Simulation summary

HfMoN2 (P-6m2), +0.8% equibiaxial strain in (10-10) by DFT-PBEsol => mean atomic volume 10.8 A^3/atom
HfNb2Mo3N6 (P-6m2), P-6m2 order with 0% unlike pairs by PET-OMAD-S (machine-learned potential) => mean atomic volume 10.3 A^3/atom
K2Mg2SbBi (P4mm) by PET-OMat-S (machine-learned potential) => mean atomic volume 33.7 A^3/atom
In5AlP6 (Pm), -0.5% equibiaxial strain in (001) by SevenNet-0 (machine-learned potential) => mean atomic volume 25.3 A^3/atom
Si2GeSn (R3m), uniaxial [0001] strain of -0.5% by GFN1-xTB (tight binding) => mean atomic volume 24.5 A^3/atom
RuTi2 (Fm-3m) by WC => mean atomic volume 17.7 A^3/atom
C11b TaNi2, pressurized to 10 GPa by DFT-PBE => mean atomic volume 12.6 A^3/atom [experiment: TaNi2 (I4/mmm) at ambient pressure: volume = 13.11 Å³/atom (diffraction)]
GaAlNAs (Pmm2), uniaxial [001] strain of -2% by PBE+D3(BJ) => mean atomic volume 16.1 A^3/atom
δ3-MoN by PET-OMat-S (machine-learned potential) => mean atomic volume 10.1 A^3/atom [experiment: volume = 10.01 Å³/atom (diffraction)]
Au2CuIn (Pmmm) by rev-vdW-DF2 => mean atomic volume 17.1 A^3/atom
Y2CdP2Br2 (R3m), +0.75% equibiaxial strain in (0001) by DFT-PBE => mean atomic volume 30.3 A^3/atom
Fe3PdN (Pm-3m), -1.2% equibiaxial strain in (001) by MACE-MPA-0 (machine-learned potential) => mean atomic volume 11.1 A^3/atom
Ni4HfZrSi4 (Cmmm), -0.5% uniaxial strain along [010] by DFT-PBEsol => mean atomic volume 13.3 A^3/atom
InBN2 (Cmm2) by rev-vdW-DF2 => mean atomic volume 14.1 A^3/atom
MoTaS4 (P-6m2) by DFT (LDA) => mean atomic volume 17.5 A^3/atom
TaV3O8 (Amm2) by DFT-PBEsol => mean atomic volume 12.0 A^3/atom